DFT (r2SCAN) run on tetragonal Ba2NbO6Sc (#123), +1% uniaxial strain along [110] (remark: doubtful) finished: hole mass (harmonic mean over directions) = 1.660 m_e
DFT-PBEsol run on FeCoPdNi (Pmmm), +1.5% biaxial strain in the (100) plane finished: density of states within about 0.2 eV of the Fermi level = 0.731 states/eV per atom, spin polarisation near the Fermi level = -56.37 %, largest spin moment on one atom = 2.856 μB, energy relative to the unstrained cell = 3.685 meV/atom, mean in-plane stress, positive in tension = 3.354 GPa
EAM (force field) run on hexagonal AlTa (#187) (remark: doubtful: it relaxed to a cell whose proportions differ from the given one's by over 8%) finished: energy relative to the CuPt type structure = -2.47 meV/atom
Tersoff (force field) run on 21R-silicon carbide (#160) finished: elastic constant C44 = 159.7 GPa, Poisson's ratio (Hill average) = 0.181, Vickers hardness (empirical estimate) = 27.49 GPa, longitudinal speed of sound in a polycrystal = 12.05 km/s, transverse speed of sound in a polycrystal = 7.525 km/s, elastic Debye temperature = 1132 K [experimental value: longitudinal speed of sound 13270 m/s (21R, 300 K); SiC (3C, F-43m): Debye temperature 1200 K (quoted as acoustic-phonon Debye temperature, approximate); SiC (phase not stated): Knoop hardness 2480 kgf/mm², or 24.32 GPa (100 g load), transverse speed of sound 7640 m/s, or 7.64 km/s (ceramic, density 3.1 g/cm3, acoustic microscopy pulse echo); SiC (α, P63mc): Poisson's ratio 0.16 (ceramic, 1% voids, 3.177 g/cm3)]
DFT (LDA) run on hexagonal NbScSe4 (#187), -1.2% biaxial strain in the (0001) plane finished: density of states within about 0.2 eV of the Fermi level = 0.997 states/eV per atom
DFT (r2SCAN) run on YAl2 (Fd-3m), at 1 GPa finished: density of states within about 0.2 eV of the Fermi level = 0.556 states/eV per atom, melting point = 1905 K [experimental value: YAl2 (Fd-3m) at ambient pressure: melting point 1758 K]
DFT (r2SCAN) run on SiP, sheet, +1% biaxial strain in its plane finished: mean distance to the nearest neighbour = 2.269 Å, height between the outermost atoms = 4.625 Å, shortest distance from Si to its first shell of neighbours = 2.264 Å, longest distance from Si to its first shell of neighbours = 2.364 Å
DFT-PBE run on tetragonal Cu2OSe (#115), +1.6% biaxial strain in the (001) plane, other dimensions held finished: mean distance to the nearest neighbour = 2.124 Å, shortest distance from Cu to its first shell of neighbours = 2.023 Å, longest distance from Cu to its first shell of neighbours = 2.023 Å
DFT-PBE run on trigonal AsGaIn2Sb2 (#156), at 4.5 GPa finished: lowest optical phonon at the zone centre (negative if imaginary) = 26.11 cm⁻¹
PBE+D3(BJ) run on trigonal PtS2Se2Sn (#164) finished: lattice constant a = 3.727 Å, lattice constant c = 10.63 Å, density = 6.957 g/cm³, mean distance to the nearest neighbour = 2.559 Å
DFT-PBE run on monoclinic MoSnTe8Zr2 (#10) finished: calculated band gap = 0.0 eV
MACE-MPA-0 (machine-learned potential) run on hexagonal Ba2Cs (#194) finished: energy of formation = 0.2 eV per atom
hybrid DFT (HSE06) run on tetragonal ordered In0.5Ga0.5N (#122) finished: calculated band gap = 1.5 eV [experimental value: In0.5Ga0.5N (alloy, wurtzite, P63mc): band gap 1.75 eV (film, 295 K, optical absorption)]
DFT-PBEsol run on tetragonal GaHfZn2 (#123) finished: energy of formation = -0.4 eV per atom
DFT-PBE run on tetragonal PbSSeSn (#123), -1% uniaxial strain along [110] finished: lowest optical phonon at the zone centre (negative if imaginary) = -103.2 cm⁻¹
DFT (LDA) run on orthorhombic Co3Ni2Pd3 (#25) finished: density of states within about 0.2 eV of the Fermi level = 1.231 states/eV per atom, spin polarisation near the Fermi level = -74.49 %, largest spin moment on one atom = 1.814 μB